With LDA, we obtain for hexagonal TiCu2 (P6/mmm) a volume of 12.4 Å³ per atom.
With HSE06, we obtain for cubic Rh7Al (Fm-3m) a volume of 13.5 Å³ per atom.
With HISS, we obtain for tetragonal Ti3Sn (I4/mmm) a volume of 17.7 Å³ per atom.
Calculations on monoclinic Cd3NCl2I (Pm) with r²SCAN+rVV10 yield a volume of 26.2 Å³ per atom.
With r2SCAN, we obtain for BaZnO2 (Cmcm) (+2% biaxial strain in the (010) plane) a volume of 15.9 Å³ per atom. Measurements on unstrained BaZnO2 (P3121) find a volume of 16.84 Å³/atom (diffraction).
Calculations on orthorhombic TiNb2Al9 (Fmmm) (at 7.5 GPa) with r2SCAN yield a volume of 14.9 Å³ per atom.
With r2SCAN, we obtain for tetragonal TiAgAl5 (P4/mmm) a volume of 16.9 Å³ per atom.
With PBEsol, we obtain for rutile ruthenium dioxide a volume of 10.3 Å³ per atom. Experimentally, RuO2 (P42/mnm) has a volume of 10.46 Å³/atom (diffraction).
Calculations on LiNbSeO6 (R3) with r2SCAN yield a volume of 10.4 Å³ per atom.
Calculations on rhombohedral HgIn4Sb4S (R3m) (+1% uniaxial strain along [1-100]) with PBEsol yield a volume of 33.0 Å³ per atom.
Calculations on monoclinic Co4CdInGe4 (C2/m) with HISS yield a volume of 14.5 Å³ per atom.
Calculations on monoclinic Cd2Hg2ZnSTe4 (Cm) with MACE-MPA-0 (machine-learned potential) yield a volume of 33.1 Å³ per atom.
Calculations on orthorhombic HfPb2GeO8 (Cmm2) with r2SCAN yield a volume of 12.4 Å³ per atom.
Calculations on monoclinic SrIn2I4 (C2/m) (at 1 GPa) with HSE06 yield a volume of 41.6 Å³ per atom.
With PBEsol, we obtain for tetragonal HfTiIr2Au2Ga2 (P-4m2) a volume of 15.7 Å³ per atom.
Calculations on cubic Ga3AlN4 (P-43m) (-0.8% uniaxial strain along [001]) with MACE-MPA-0 (machine-learned potential) yield a volume of 11.4 Å³ per atom.